B27 titanium monosilicide, (100) slab, thickness t = 13.1 Å; DFT-PBE; work function: 2.94 eV
ordered In0.5Ga0.5Se [Cm]; PBE+D3(BJ); lattice constant a: 6.751 Å; lattice constant b: 11.69 Å; lattice constant c: 8.432 Å; density: 5.319 g/cm³; mean distance to the nearest neighbour: 2.515 Å; β of the conventional cell: 105.5 °
B2 AlPd, (110) slab, thickness t = 8.7 Å; LDA (VWN); density of states within about 0.2 eV of the Fermi level: 0.409 states/eV per atom
ordered Ga0.5Al0.5N [R3m], (11-20) slab, thickness t = 7.8 Å; DFT-r2SCAN; electron affinity: 3.43 eV
rhombohedral germanium(II) selenide, atomically thin sheet, 2-layer; rev-vdW-DF2 (remark: doubtful); electron affinity: 3.67 eV; vs observed: GeSe (Pnma): electron affinity 4.27 eV (ionisation energy less the band gap)
elemental bismuth-I, (11-20) slab, thickness t = 11.5 Å; DFT (LDA) (remark: doubtful); work function: 4.52 eV; vs observed: Bi (rhombohedral, R-3m): work function 4.4 eV (photoelectric)
ZnO, (100) film, about 11 Å thick, with Cu for the outermost Zn; HSEsol (remark: doubtful: a missing or small moment may come from starting with too little spin, or none); calculated band gap: 0.00 eV
Cu2Ru [I4/mmm]; PET-MAD-S 1.6 (machine-learned potential); volume: 12.4 Å³/atom
HfTiGeSi3 [C2], Sb substituting for Ge, 16.7% Sb; SCAN; density of states within about 0.4 eV of the Fermi level: 0.309 states/eV per atom
ordered In0.5Ga0.5N [P3m1], neutral In vacancy defect (site 1 of 3), 36-atom supercell, elemental reference states; PBE+D3(BJ) (remark: doubtful: it includes the strain energy of another functional's geometry); formation energy: 5.70 eV
BiBa3Na3P2 [P-6]; DFT-r2SCAN; bulk modulus: 32 GPa
hexagonal close-packed elemental ruthenium, (10-10) slab, thickness t = 9.3 Å; DFT-PBEsol; density of states within about 0.2 eV of the Fermi level: 1.309 states/eV per atom
CdSb2 [Pna2_1], (100) slab, thickness t = 11.3 Å; DFT-r2SCAN; surface energy: 0.26 J/m2
MgCd2S3 [P3m1], (11-20) slab, thickness t = 4.1 Å; TPSS; calculated smallest direct gap: 2.763 eV
MgK2Cl4 [I4/mmm]; HSE06@PBE; calculated band gap: 6.34 eV
TaNb3P4 [C2], neutral P-on-Ta antisite, 32-atom cell, from the pure elements; vdW-DF-C09 (remark: doubtful: it includes the strain energy of another functional's geometry); formation energy: 4.19 eV
Au2Cu [P-3m1], neutral Au vacancy, 27-atom cell, Au-rich; PET-OMAD-S (machine-learned potential); formation energy: 0.80 eV
InOBr [Pmmn], sheet, 2 layers; DFT (LDA); electron affinity: 5.29 eV
BaSrTi2O6 [R3m], neutral Ti vacancy (site 2 of 2), 30-atom cell, from the pure elements; optB88-vdW (remark: doubtful: it includes the strain energy of another functional's geometry); formation energy: 14.68 eV
PbF2 (plumbous fluoride) [R-3m], F-site S, doped at 1 in 16, biaxially strained by -3% in the (111) plane; DFT-PBEsol; substitution energy: 5.37 eV
WGeSi [C2/m], Ge-site Sb, 1-in-12 replacement; DFT-PBE; density of states within about 0.4 eV of the Fermi level: 0.209 states/eV per atom
Sn3Mg2O8 [P6_3mc], Mg-site Au (4-fold site), 1-in-4 replacement; DFT-r2SCAN; lattice constant a: 6.303 Å; lattice constant c: 9.453 Å; mean distance from the doped site to its 4 nearest neighbours: 2.212 Å; change in volume per atom: 3.187 %
ZrHfCN [P4/mmm], (110) slab, thickness t = 4.6 Å; PET-OMat-S (machine-learned potential); surface energy: 1.43 J/m2
ordered Sn0.5Si0.5O2 [I4_1/amd], (110) slab, thickness t = 9.3 Å; PET-OMAD-S (machine-learned potential); surface energy: 1.19 J/m2